{"formula": "Sc5Ni4Zn", "sg": "P4/mmm", "case": "(1 1 0) surface, d_slab = 4.5 Å", "xc": "DFT (r2SCAN)", "E_surf [J m-2]": 1.34}
{"formula": "BaAu2InBi", "sg": "I-4m2", "case": "(1 0 0) surface, d_slab = 7.0 Å", "xc": "DFT (r2SCAN)", "mean density of states in a window of roughly ±0.2 eV centred on E_F [states/eV per atom]": 0.515}
{"formula": "ZrTi3V2C6", "sg": "C2/m", "case": "(100) surface, 13.7 Å film", "xc": "DFT (PBEsol)", "E_surf [J m-2]": 3.72}
{"formula": "Ti2SiN", "sg": "P6_3/mmc", "case": "Bi_Si center, 1 in every 8 substituted", "xc": "vdW-DF2", "mean density of states in a window of roughly ±0.4 eV centred on E_F [states/eV per atom]": 0.551}
{"formula": "Ni6Cu5Al", "sg": "Immm", "case": "Ag substituting for Cu (site 3 of 3), 1 in 15", "xc": "DFT (r2SCAN)", "unit cell dimension a [Å]": 3.604, "lattice constant b [Å]": 6.903, "lattice parameter c [Å]": 10.76, "mean dopant-site bond length (CN = 12) [Å]": 2.568, "ΔV_atom/V_atom [%]": 1.530}
{"formula": "Ba2Al3GaO8", "sg": "P3", "xc": "WC", "electron effective mass m* [mₑ]": 0.42}
{"formula": "LiVF6", "sg": "C2/m", "xc": "DFT (PBEsol)", "V/N [Å³/atom]": 13.5}
{"formula": "Ca5Ir3O12", "sg": "P-62m", "case": "Mg substituting for Ca (7-fold site), 1 in 10", "xc": "DFT (r2SCAN)", "mean density of states in a window of roughly ±0.4 eV centred on E_F [states/eV per atom]": 0.500}
{"formula": "Sc2In2GaN5", "sg": "Immm", "case": "Cd substituting for Sc, 1 in 6", "xc": "DFT (r2SCAN)", "total spin moment per cell [Bohr magnetons]": 0.957, "maximum atom-resolved spin moment [Bohr magnetons]": 0.139}
{"formula": "RbAg2Cl3", "sg": "Immm", "case": "(1 0 0) surface, d_slab = 8.5 Å", "xc": "DFT (PBEsol)", "E_surf [J m-2]": 0.24}
{"formula": "Ge6Si5C", "sg": "Pm", "case": "neutral Si vacancy (site 1 of 5), 72-atom cell", "xc": "DFT (r2SCAN)", "remark": "doubtful: a label or description may not fit the structure that was computed", "mean outward relaxation of the nearest neighbours around the defect [Å]": -0.484}
{"formula": "Sr3SiO", "sg": "Imma", "xc": "MS1", "E_form [eV atom⁻¹]": -1.35}
{"formula": "Sc2CoIn", "sg": "P4/mmm", "xc": "DFT (r2SCAN)", "mean density of states in a window of roughly ±0.2 eV centred on E_F [states/eV per atom]": 0.424, "average Fermi velocity [10⁵ m/s]": 4.526, "spin polarization ratio near the Fermi energy [%]": -0.51, "maximum atom-resolved spin moment [Bohr magnetons]": 1.572}
{"formula": "YC", "sg": "C2/m", "case": "(0 1 0) surface, d_slab = 3.5 Å", "xc": "HSE12s", "work function [eV]": 2.63}
{"formula": "CmAs", "sg": "Fm-3m", "xc": "DFT (LDA)", "magnetization M [μ_B/atom]": 3.45}
{"formula": "Ru2O5", "sg": "C2/c", "case": "N substituting for O (site 3 of 3), 1 in 20", "xc": "r2SCAN+D3(BJ)", "mean density of states in a window of roughly ±0.4 eV centred on E_F [states/eV per atom]": 0.583}
{"formula": "AuAg4In", "sg": "C2/m", "case": "(1 0 0) surface, d_slab = 8.7 Å", "xc": "DFT (PBEsol)", "remark": "doubtful: the k-mesh, or the interpolation on it, may be too coarse", "work function [eV]": 4.36}
{"formula": "LaVO4", "sg": "I4_1/a", "case": "(0 0 1) surface, d_slab = 14.8 Å", "xc": "r2SCAN+D3(BJ)-ATM", "computed minimum vertical band gap [eV]": 3.368}
{"formula": "C40 TaSi2", "sg": "P6_422", "case": "(11-20) surface, d_slab = 10.3 Å", "xc": "DFT (r2SCAN)", "work function [eV]": 4.24, "measured": "TaSi2 (P6222): work function 4.71 eV (298 K)"}
{"formula": "Pd9GaSn2", "sg": "I4mm", "case": "neutral Ga_Sn center (site 2 of 2), 24-atom supercell", "xc": "AM05", "mean density of states in a window of roughly ±0.4 eV centred on E_F [states/eV per atom]": 0.396}
{"formula": "MoCo3", "sg": "I4/mmm", "case": "Fe_Co center (site 1 of 2), 16.7% Fe-doped", "xc": "DFT (LDA)", "mean density of states in a window of roughly ±0.4 eV centred on E_F [states/eV per atom]": 1.174, "spin polarization ratio near the Fermi energy [%]": -11.99, "total spin moment per cell [Bohr magnetons]": 3.908, "maximum atom-resolved spin moment [Bohr magnetons]": 1.820}
{"formula": "LiP", "sg": "P2_1/c", "case": "(0 1 0) surface, d_slab = 4.9 Å", "xc": "DFT (PBEsol)", "remark": "doubtful", "work function [eV]": 4.07}
{"formula": "TaNb2VC2", "sg": "P3m1", "case": "(11-20) surface, 6.1 Å film", "xc": "r2SCAN+SOC", "remark": "doubtful: it includes the strain energy of another functional's geometry", "E_surf [J m-2]": 3.38}
{"formula": "HfAs", "sg": "R3m", "xc": "r2SCAN+SOC", "mean density of states in a window of roughly ±0.4 eV centred on E_F [states/eV per atom]": 0.256}
{"formula": "MoAs2", "sg": "C2/m", "xc": "DFT (PBEsol)", "V/N [Å³/atom]": 16.6, "measured": "MoAs2 (C2): volume 16.77 Å³/atom (diffraction)"}
{"formula": "Ga4N2PAs", "sg": "Cm", "case": "(0 1 0) surface, d_slab = 7.1 Å", "xc": "DFT (r2SCAN)", "average nearest-neighbor distance [Å]": 2.012, "slab thickness between the outermost nuclei [Å]": 6.641, "min. internuclear distance [Å]": 1.854}
{"formula": "Cs2CaZn2Se3S", "sg": "Cm", "xc": "DFT (PBEsol)", "polycrystalline transverse sound velocity [km s⁻¹]": 1.942, "Debye temperature from elastic constants [K]": 211.5}
{"formula": "BaSrSnO4", "sg": "Cmcm", "xc": "SevenNet-0 (machine-learned potential)", "V/N [Å³/atom]": 16.3}
{"formula": "Pt3Ag5", "sg": "P4/mmm", "xc": "BLYP", "mean density of states in a window of roughly ±0.2 eV centred on E_F [states/eV per atom]": 0.742}
{"formula": "BaMg2AgGa", "sg": "I4mm", "xc": "DFT (PBEsol)", "E_form [eV atom⁻¹]": -0.27}
{"formula": "Ba2Rh3PdSb4", "sg": "C222", "case": "Cd_Sb center (site 2 of 3), 1 in every 12 substituted", "xc": "DFT (r2SCAN)", "substitutional energy [eV]": 0.96}
{"formula": "Pd2NiF8", "sg": "C2/m", "case": "(1 0 0) surface, d_slab = 4.5 Å", "xc": "WC", "remark": "not the ground state; doubtful: it includes the strain energy of another functional's geometry", "E_surf [J m-2]": 0.77}